LDA+SOC gives CdI2-type VTe$_{2}$ (ε$_{biax}$ = +1.5% in the (0001) plane) a calculated electronic band gap of 0.0 eV. WC predicts that tetragonal BaZrO$_{3}$ in I4/mcm, #140 (under +2.25% shear between [100] and [001]) has a calculated electronic band gap of 3.1 eV. Experiment gives unstrained BaZrO3 (Pm-3m) a band gap of 4.97 eV (powder, 295 K, diffuse reflectance). HSE06 gives Nb6FeAl2 in P-62m a calculated electronic band gap of 0.0 eV. HSE06 gives Ga2O3 in Cmcm (on the lattice of Al2O3) a calculated electronic band gap of 4.8 eV. As measured, unstrained Ga2O3 (beta, monoclinic, C2/m) has a band gap of 4.85 eV. PBEsol gives trigonal MgPbZn$_{4}$Te$_{6}$ in P3m1, #156 a calculated electronic band gap of 0.6 eV. PBE0@PBE predicts that hexagonal La$_{2}$O$_{3}$ in P$\bar{3}$m1, #164 (-2% strain applied along the [11$\bar{2}$0] axis) has a calculated electronic band gap of 6.4 eV. As measured, unstrained La2O3 (P-3m1) has a band gap of 6.0 eV (approximate). HSE06 gives monoclinic Ge$_{4}$Se$_{5}$S in C2/m, #12 a calculated electronic band gap of 0.0 eV. rVV10 predicts that triclinic C$_{18}$H$_{14}$O$_{2}$Se$_{2}$ in P$\bar{1}$, #2 (ε$_{biax}$ = -1.5% in the (010) plane) has a calculated electronic band gap of 0.5 eV.